scandium gallium nitride Sc$_2$GaN$_3$ in I4/mmm, tetragonal, at 3 GPa; PET-OMat-S (machine-learned potential); volume 10.9 Å³ per atom
cadmium yttrium carbide CdY$_3$C in Pm$\bar{3}$m, cubic; r2SCAN-L; volume 23.8 Å³ per atom
NiCu$_2$ intermetallic in I4/mmm, tetragonal, under uniaxial strain of -2.4% in the [110] direction; PET-OMAD-S (machine-learned potential); volume 10.9 Å³ per atom
C$_4$HfMoSi$_2$ in P3m1, trigonal; r2SCAN+SOC; volume 12.3 Å³ per atom
TaWTi2C4 in P3m1; r2SCAN+SOC; volume 10.8 Å³ per atom
scandium bismuth oxide ScBiO$_4$ in P2/c, monoclinic; SevenNet-l3i5+D3(BJ) (machine-learned potential); volume 12.8 Å³ per atom
Pt$_2$Cu$_3$ intermetallic in R$\bar{3}$m, rhombohedral, (0001) biaxial strain, ε = -2.4%; SevenNet-l3i5 (machine-learned potential); volume 13.3 Å³ per atom
potassium silver gold oxide K$_6$AgAuO$_2$ in P$\bar{6}$m2, hexagonal; r2SCAN meta-GGA; volume 31.3 Å³ per atom
hexagonal CdS, under uniaxial strain of +1% in the [0001] direction; Stillinger-Weber (force field); volume 25.0 Å³ per atom; vs expt.: unstrained CdS (P63mc): volume 25.12 Å³/atom (diffraction)
SrPbCu2As2 in P-3m1; BEEF-vdW; volume 22.9 Å³ per atom
LaPt$_4$Zn$_2$ intermetallic in I4/mmm, tetragonal; PET-OMat-S (machine-learned potential); volume 17.8 Å³ per atom
Sc4Au3Tl in R-3m, at 3 GPa; HSE06 hybrid DFT; volume 19.8 Å³ per atom
rock-salt BeO; DFT-LDA; volume 5.8 Å³ per atom; vs expt.: BeO (P63mc): volume 6.90 Å³/atom (diffraction)
KPS in P2$_1$/m, monoclinic; SCAN; volume 26.9 Å³ per atom
AuPdSn in F-43m; PET-OMAD-S (machine-learned potential); volume 20.4 Å³ per atom
yuanjiangite (AuSn); DFT (PBEsol); volume 22.5 Å³ per atom; vs expt.: volume 22.35 Å³/atom (diffraction)
Ca2Al2Se5 in Ima2; HSE06 hybrid DFT; volume 24.6 Å³ per atom
LaZn4Si3 in P4/mmm; PET-OMat-S (machine-learned potential); volume 18.3 Å³ per atom
HfO$_6$SbY in P312, trigonal; SevenNet-0+D3(BJ) (machine-learned potential); volume 13.3 Å³ per atom
rubidium indium oxide RbInO$_2$ in R$\bar{3}$m, rhombohedral; DFT (PBEsol); volume 15.4 Å³ per atom
MgTiRuIr intermetallic in F$\bar{4}$3m, cubic; HSE06 hybrid DFT; volume 14.4 Å³ per atom
cadmium hafnium tin oxide Cd$_2$HfSnO$_6$ in R3, rhombohedral, (0001) biaxial strain, ε = -1.5%; DFT (PBEsol); volume 12.4 Å³ per atom
MgCuAl in Imma, at 15 GPa; r2SCAN+D3(BJ)-ATM; volume 13.6 Å³ per atom
Cu in R-3m; vdW-DF3-opt1; volume 11.3 Å³ per atom; vs expt.: Cu (Fm-3m): volume 11.79 Å³/atom (293 K, diffraction)
chalcopyrite As$_2$GeZn, (110) biaxial strain, ε = +3.6%; r2SCAN+D3(BJ); volume 23.4 Å³ per atom; vs expt.: unstrained As2GeZn (I-42d): volume 22.40 Å³/atom (diffraction)
AlAs$_6$Ga$_3$In$_3$Sb in Cm, monoclinic; DFT (PBEsol); volume 25.7 Å³ per atom
Cd$_3$S$_3$TeZn in Pm, monoclinic, (010) biaxial strain, ε = +1%; r2SCAN meta-GGA; volume 26.3 Å³ per atom
Ga$_2$MgN$_4$Si in I$\bar{4}$2m, tetragonal; DFT-LDA; volume 10.9 Å³ per atom
chalcopyrite CdP$_2$Sn; DFT (PBEsol); volume 25.0 Å³ per atom
osmium aluminum oxide OsAlO$_4$ in P2$_1$/c, monoclinic; DFT (PBEsol); volume 9.8 Å³ per atom
Y2VAsO8 in I-4m2; PET-OMAD-S (machine-learned potential); volume 13.2 Å³ per atom
MoRu3Co2 in P-6m2; AM05; volume 12.6 Å³ per atom